Calculated properties

crystal & symmetry & system & method & remark & result & experiment \\
\hline
HfTi$_3$Si$_3$Ge & Pm & +1.2% (010) biaxial strain & PET-OMAD-S (machine-learned potential) & - & mean atomic volume 15.6 Å^3/atom & - \\
Fe$_7$CoB$_4$ & Amm2 & under an applied pressure of 2.5 GPa & DFT (PBE) & - & computed band gap E$_g$ 0.00 eV & - \\
Sn3SiO8 & P2/m & at 5 GPa & DFT (PBEsol) & - & electron effective mass m* 0.23 m₀ & - \\
barium titanium sulfide (BaTiS$_3$) & P3m1 & - & MACE-MPA-0 (machine-learned potential) & - & mean atomic volume 24.4 Å^3/atom & BaTiS3 (P63/mmc): volume 22.92 Å³/atom (diffraction) \\
zinc-blende AlAs & F-43m & - & PBE+D3(BJ) & - & shear modulus (VRH average) 41.26 GPa; Young's modulus E in the Hill approximation 104.0 GPa; relative energy vs. the Pa$\bar{3}$ polymorph -124.4 meV/atom; Hill-averaged Poisson ratio 0.261; Vickers hardness (empirical model) 6.231 GPa & shear modulus 44 GPa, Young's modulus 116 GPa, Poisson's ratio 0.3 (zincblende), Vickers hardness 5 GPa (zincblende) \\
Li$_2$Ni$_3$SbO$_8$ & R$\bar{3}$m & +1.5% (0001) biaxial strain & DFT (PBEsol) & - & net spin moment 0.21 μB per atom & - \\
sodium hydroxide (NaOH) & P2$_1$/m & - & PBE+D3(BJ) & - & a-axis length 3.365 Å; length of lattice vector b 3.449 Å; crystallographic density D$_x$ 2.227 g/cc; mean NN distance 1.422 Å; β (conventional cell) 102.6 ° & NaOH (Cmcm): density 2.03 g/cm³ \\
CoNi$_3$O$_4$ & Cmmm & ε_[001] = +2%, uniaxial & DFT (PBE) & - & a-axis length 5.984 Å; length of lattice vector b 8.353 Å; lattice parameter c 3.056 Å; crystallographic density D$_x$ 6.502 g/cc; mean NN distance 2.086 Å; shortest Co–neighbor distance in the first coordination shell 2.079 Å & - \\
Ag4V3CoO8 & C2/m & - & PBE+U & - & mean atomic volume 12.9 Å^3/atom & - \\
tungsten ditelluride (WTe$_2$) & - & 2D form, +1% equibiaxial in-plane strain & DFT (PBEsol) & - & strain-induced change in total energy 2.204 meV/atom; average in-plane stress σ$_{2D}$ (+ tensile, − compressive) 1.088 N/m & - \\
Sr2Zn4TlIn & R-3m & - & DFT (PBEsol) & - & computed band gap E$_g$ 0.00 eV & - \\
Ga3Al3As2Sb4 & Cm & - & PW91 & - & hole effective mass m$_h$* harmonically averaged over directions 0.131 m₀ & - \\
Ba$_2$PbGeF$_{12}$ & C2/m & - & PW91 & - & electron effective mass m* 1.35 m₀ & - \\
Na$_3$CuCl$_4$ & P$\bar{4}$3m & - & DFT (PBEsol) & - & computed smallest direct gap 1.758 eV & - \\
columbite-type tin dioxide & - & - & DFT (r2SCAN) & doubtful: it includes the strain energy of another functional's geometry & relative energy vs. the Pa$\bar{3}$ polymorph -80.61 meV/atom & - \\
KMnI3 & P63/mmc & - & PW91+U & - & largest local magnetic moment (spin contribution) 4.553 Bohr magnetons & - \\